Calculations on h-BN [P63/mmc] (+2% uniaxial strain parallel to [11-20]) with rev-vdW-DF2 yield a theoretical smallest direct gap of 3.461 eV. When BN (hexagonal (layered), P63/mmc) is measured, the smallest direct gap is 6.42 eV (film, 300 K, photocurrent excitation spectroscopy).
Calculations on ordered Mg0.75Zn0.25O [Pmmm] with HSE06@PBE yield a theoretical smallest direct gap of 5.419 eV.
Calculations on ordered Sn0.25Si0.75O2 [Immm] (-3% isotropic strain within the (010) plane) with PBE+D3 yield a theoretical smallest direct gap of 4.138 eV.
With DFT-r2SCAN, we obtain for Ta2O5 [Pmmn] (+0.75% isotropic strain within the (001) plane) a theoretical smallest direct gap of 3.253 eV. In the lab, unstrained Ta2O5 (Amm2) shows a band gap of 4.0 eV (powder, diffuse reflectance).
With DFT-PBE, we obtain for ordered Ga0.5Al0.5NO4 [C2] ((001) plane strained biaxially by +1.6%, remaining dimensions unchanged) a theoretical smallest direct gap of 4.129 eV.
Calculations on ferroelectric orthorhombic ZrO2 (+0.8% uniaxial strain parallel to [001]) with r2SCAN0 yield a theoretical smallest direct gap of 6.735 eV. Experiment gives unstrained ZrO2 (monoclinic, P21/c) a smallest direct gap of 5.3 eV (electron energy loss spectroscopy).
With PBE+D3, we obtain for PbAlS2F [P4/mmm] a theoretical smallest direct gap of 0.784 eV.
With TPSS, we obtain for LiNbS3 [Cc] (pressure: 16 GPa) a theoretical smallest direct gap of 0.703 eV.
Calculations on YAl3O6 [C2/m] with GW (G0W0@PBEsol) yield a theoretical smallest direct gap of 6.857 eV.
Calculations on RbKPtI6 [F-43m] with rSCAN yield a theoretical smallest direct gap of 0.442 eV.
Calculations on ordered WSe1.25Te0.75 [P3m1] with DFT-PBE yield a theoretical smallest direct gap of 1.000 eV.
With DFT-PBE, we obtain for SnTiO2Se [Pmm2] a theoretical smallest direct gap of 1.112 eV.
Calculations on ordered Cd0.25Hg0.25Zn0.5S [P3m1] (+2% isotropic strain within the (10-10) plane) with AM05 yield a theoretical smallest direct gap of 0.618 eV.
Calculations on LiMnF3 [R-3] ((11-20) plane strained biaxially by -1.5%, remaining dimensions unchanged) with DFT-r2SCAN yield a theoretical smallest direct gap of 3.805 eV.
Calculations on PbSn4Te5 [I4/mmm] with DFT-PBE yield a theoretical smallest direct gap of 0.178 eV.
Calculations on ordered Cd0.25Zn0.75S0.25Te0.75 [Pm] ((001) plane strained biaxially by +2%, remaining dimensions unchanged) with HSE06@PBE yield a theoretical smallest direct gap of 1.419 eV.